DFT results

Within r2SCAN, HfWSi2 (P4/mmm) is found to have a D(E) averaged from about 0.2 eV below to about 0.2 eV above EF of 0.556 states/eV per atom and an average vF of 4.308 10⁵ m/s. Within PBE, PdNiSi2 (Pmn21) (-1.2% biaxial strain in the (010) plane) is found to have a D(E) averaged from about 0.2 eV below to about 0.2 eV above EF of 0.296 states/eV per atom. As2SeTe2 (C2/m) (using the Sb2SeTe2 cell parameters) was studied in LDA (remark: doubtful), where its D(E) averaged from about 0.2 eV below to about 0.2 eV above EF equals 0.141 states/eV per atom. Nb6AlSb (Pm-3) (+1.5% uniaxial strain along [111]) was studied in PBE, where its D(E) averaged from about 0.2 eV below to about 0.2 eV above EF equals 1.360 states/eV per atom, its elastic strain energy equals 0.920 meV per atom and its tension-positive uniaxial stress equals 1.602 GPa. Within LDA, WTaTe4 (P-6m2) is found to have a D(E) averaged from about 0.2 eV below to about 0.2 eV above EF of 0.540 states/eV per atom. Within PBE, TaReTe4 (P-6m2) is found to have a D(E) averaged from about 0.2 eV below to about 0.2 eV above EF of 0.802 states/eV per atom. Within LDA (VWN), Hg2F (P-3m1) is found to have a D(E) averaged from about 0.2 eV below to about 0.2 eV above EF of 0.253 states/eV per atom and an average vF of 9.965 10⁵ m/s. As measured, unstrained Fe3Pt (Pm-3m) has an ordered moment of 2.7 μB (for Fe). Within TPSS, L12 Fe3Pt (Pm-3m) (+1% uniaxial strain along [001]) is found to have a D(E) averaged from about 0.2 eV below to about 0.2 eV above EF of 1.053 states/eV per atom, a spin polarisation of the electronic states near the Fermi level of -51.99 % and a largest single-site spin moment (m_max) of 2.647 μB. Fe3TeO6 (R3) was studied in PBEsol, where its D(E) averaged from about 0.2 eV below to about 0.2 eV above EF equals 0.700 states/eV per atom, its spin polarisation of the electronic states near the Fermi level equals -48.16 % and its largest single-site spin moment (m_max) equals 3.592 μB. A nanosheet of PdTiMoSe6 (strained -1.2% along both in-plane axes) was studied in vdW-DF-cx (remark: doubtful), where its D(E) averaged from about 0.2 eV below to about 0.2 eV above EF equals 0.180 states/eV per atom. Within r2SCAN, InAgO (P4/mmm) is found to have a D(E) averaged from about 0.2 eV below to about 0.2 eV above EF of 0.150 states/eV per atom and an average vF of 7.671 10⁵ m/s. Within RPBE, Al2Cu (P-3m1) (+2.4% (0001) biaxial strain) is found to have a D(E) averaged from about 0.2 eV below to about 0.2 eV above EF of 0.246 states/eV per atom.